DFT results

1. Rb2GaF5 in P4/mmm: r2SCAN+SOC atomic volume 18.7 Å³ per atom
2. Li3BiS4 in I-42m, tetragonal: rev-vdW-DF2 atomic volume 22.6 Å³ per atom
3. ordered Mg0.25Cd0.75S0.5Te0.5 in Pm, monoclinic: HISS+SOC atomic volume 29.1 Å³ per atom
4. LaZn3Al in I4mm: WC atomic volume 19.0 Å³ per atom
5. PtPdIn in C2/m, monoclinic: r2SCAN+SOC atomic volume 16.6 Å³ per atom
6. Al4NPAs2 in Amm2: PET-MAD-S 1.6 (machine-learned potential) atomic volume 18.6 Å³ per atom
7. CuC2NH2Br in P-1, triclinic, +1.2% (010) biaxial strain: rev-vdW-DF2 atomic volume 13.7 Å³ per atom [expt.: unstrained CuC2NH2Br (P-1): volume = 13.89 Å³/atom (120 K, diffraction)]
8. Ba2SeH2 in P-3m1, at 2 GPa: HSE06 atomic volume 25.8 Å³ per atom
9. Ca5OSe4 in I-4m2, tetragonal: PBEsol atomic volume 28.9 Å³ per atom
10. NbS in P-6m2: r2SCAN atomic volume 15.6 Å³ per atom [expt.: volume = 15.55 Å³/atom (diffraction)]
11. AlIn3P3Sb in Pm, -1.2% uniaxial strain along [100]: LDA atomic volume 25.4 Å³ per atom
12. Zr8AgAuIn2 in C2/m, monoclinic, +1% (001) biaxial strain: PBEsol atomic volume 21.1 Å³ per atom
13. TiRh2Al3 in P4/mmm, tetragonal: HSEsol atomic volume 13.8 Å³ per atom
14. BaGa2Se4 in Cccm: HSE06 atomic volume 29.6 Å³ per atom
15. InGa3P3Sb in Pm: optPBE-vdW atomic volume 24.7 Å³ per atom
16. calcium hydride in P42/mnm, tetragonal: PET-OMAD-S (machine-learned potential) atomic volume 15.2 Å³ per atom [expt.: CaH2 (Pnma): volume = 12.23 Å³/atom (293 K, diffraction)]